K2LiScI2Br4 [I4/m], +0.75% biaxial strain in the (110) plane; DD-r²SCANH; calculated bandgap energy 5.48 eV
bismuth sulfobromide [P21/m]; DD-r²SCANH+SOC; calculated min. direct gap 2.345 eV; vs measured: BiSBr (Pnma): smallest direct gap 1.97 eV (nanostructure, diffuse reflectance)